Compound; Symmetry; Case; Theory; Remark; Result; experimental value
rhombohedral Hg2SSe; R-3m, rhombohedral; -; rev-vdW-DF2; doubtful: it includes the strain energy of another functional's geometry; formation energy from the elements -0.07 eV/atom; -
cubic SnMn3C; Pm-3m, cubic; +2.4% biaxial strain parallel to (111), zero out-of-plane strain; PBEsol; -; "average DOS within approximately ±0.2 eV of the Fermi level 0.847 states/eV per atom; DOS spin polarization near EF -33.50 %; largest local spin magnetic moment μ_spin 1.149 Bohr magnetons; direction-averaged in-plane stress σip (positive for tension) 11.48 GPa"; unstrained SnMn3C (cubic antiperovskite, Pm-3m): ordered moment = 2.4 μB (powder, for Mn, neutron diffraction)
NaCl-type cadmium sulfide; -; -; PBEsol; -; V/N 19.6 Å3/atom; CdS (F-43m): volume = 24.81 Å³/atom (diffraction)
hexagonal TlGaBi2O6; P-6m2, hexagonal; -; PBEsol; -; V/N 14.8 Å3/atom; -
rhombohedral AlFeLa2O6; R-3, rhombohedral; under uniaxial strain of +1.2% in the [1-100] direction; PBEsol; doubtful: the cells may be in different spin or electronic states, so their differences needn't come from the stated change; "largest local spin magnetic moment μ_spin 3.957 Bohr magnetons; E_strained − E_unstrained -0.184 meV per atom; σ (uniaxial, tension positive) 2.737 GPa"; -
monoclinic PtHfTe4; P2/m, monoclinic; -; PBE+rVV10L; -; DOS at EF 0.379 states/eV per atom; -
trigonal Al2NP; P3m1, trigonal; -; PET-OMat-S (machine-learned potential); -; wavenumber of the lowest-lying optical phonon at the Brillouin zone centre (negative if imaginary) 149.5 1/cm; -
V2Te3; R-3; -; HSE06; -; largest local spin magnetic moment μ_spin 2.413 Bohr magnetons; -
hexagonal Co2Si (dicobalt silicide); P63/mmc, hexagonal; external pressure of 6 GPa; LDA; -; average DOS within approximately ±0.2 eV of the Fermi level 0.867 states/eV per atom; -
trigonal Ge3Br2I4; P-3m1, trigonal; +2% biaxial strain parallel to (0001), zero out-of-plane strain; LDA; -; "E_strained − E_unstrained 4.261 meV per atom; direction-averaged in-plane stress σip (positive for tension) 1.105 GPa"; -
Ir2Pb2O7; Fd-3m; +2% biaxial strain in the (111) plane; HSE06@PBE; -; theoretical energy band gap 0.36 eV; -
tetragonal WGeSi; I4mm, tetragonal; -1.5% (001) biaxial strain; PBEsol; -; V/N 13.8 Å3/atom; -